DFT results

LDA gives B2 potassium chloride (Pm-3m) a volume of 24.0 Å³/atom. As measured, KCl (Fm-3m) has a volume of 31.08 Å³/atom (298 K, diffraction).

rev-vdW-DF2 predicts that HfZrSn2S4Se4 (P3m1) (2 + 2 superlattice) has a hole mass (harmonic mean over directions) of 0.615 m_e.

PBEsol predicts that Cu6PdRhN2 (P4/mmm) (2 + 2 superlattice) (remark: doubtful) has a density of states within about 0.4 eV of the Fermi level of 0.411 states/eV per atom.

PBE gives PbHgO3 (R-3c) a calculated band gap of 0.00 eV.